DFT results

1T-VSe2 (P-3m1)
functional: PBE+U, Reuss's bound, as under hydrostatic pressure
K0: 3 GPa
observed: bulk modulus = 46.5 GPa (1T trigonal, 300 K, high-pressure powder x-ray diffraction)

C15 NbCo₂
functional: r2SCAN+rVV10
cohesive energy (Ec): 5.66 eV atom⁻¹

hexagonal Hg₃AsS₄Br (P6₃mc), geometry optimized with r2SCAN
functional: LC-ωPBE
calculated min. direct gap: 7.43 eV

monoclinic potassium gadolinium fluoride (K₃GdF₆) (P2₁/c)
functional: HSEsol
spin moment of gadolinium: 6.83 μ_B

L21 Rh₂CuSn
functional: r2SCAN+rVV10, corrected for spin-orbit coupling
formation energy from the elements: -0.38 eV atom⁻¹

OsO4 (C2/c)
functional: r2SCAN, corrected for spin-orbit coupling
formation energy from the elements: -1.02 eV atom⁻¹
observed: formation enthalpy = -0.8169 eV/atom (yellow, 298 K)

α-SnSe (Pnma)
functional: PBE0
formation energy from the elements: -0.44 eV atom⁻¹
observed: formation enthalpy = -91 kJ/mol

A15 V₃Sn (Pm3̄n)
functional: DFT (PBE)
spin moment of vanadium: 0.00 μ_B

alpha-K₂Hg₃Sn₂S₈
functional: LAK
unit-cell parameter a: 19.868 Å
b: 10.063 Å
c: 8.719 Å
observed: a = 19.563, b = 9.853, c = 8.467 Å (single crystal, single-crystal X-ray diffraction, on the paper's own axes)

Heusler Ni₂VGa
functional: r2SCAN+D3
formation energy from the elements: -0.32 eV atom⁻¹

trigonal barium magnesium niobium oxide (Ba₃MgNb₂O₉) (P3̄m1)
functional: hybrid DFT (HSE06)
V/N: 13.6 Å^3/atom
observed: volume = 13.64 Å³/atom (diffraction)

Y5Sn3 (P63/mcm)
functional: DFT-LDA
V/N: 26.8 Å^3/atom
observed: volume = 28.03 Å³/atom (diffraction)